First-principles data

- Re4ScTi in F-43m: MACE-MPA-0 (machine-learned potential) atomic volume 16.9 Å3/atom
- tetragonal KNbO3: PET-MAD-S 1.6 (machine-learned potential) atomic volume 13.1 Å3/atom [expt.: volume = 12.98 Å³/atom (diffraction)]
- AlB2 in P6/mmm, [11-20] axis strained uniaxially by +1.2%: SCAN density of states N(E) averaged over approximately E_F ± 0.2 eV 0.123 states/eV per atom, ΔE vs. the undeformed cell 1.901 meV/atom, uniaxial stress (tension positive) 6.637 GPa
- ordered KCd0.5Hg0.5Sb in P-6m2: DFT-r2SCAN atomic volume 34.6 Å3/atom
- ordered LiGa0.5Al0.5Se2 in I-42m: DFT-PBEsol bulk modulus B 42 GPa
- ordered Mg0.2Zn0.8Se0.6Te0.4 in R3m: DFT (LDA) (remark: doubtful: it includes the strain energy of another functional's geometry) E_f -0.58 eV/atom
- Mg2O3Zn in Immm, [001] axis strained uniaxially by +1.6%: DFT-r2SCAN a-axis lattice constant 2.986 angstrom, b-axis length 4.195 angstrom, c-axis lattice parameter 9.101 angstrom, mass density 4.718 g/cc, mean nearest-neighbour distance 2.098 angstrom, shortest Mg–X distance (X in the first shell) 2.098 angstrom
- ordered Ba0.5Ca0.5NiSi in P4mm: OFR2 atomic volume 22.5 Å3/atom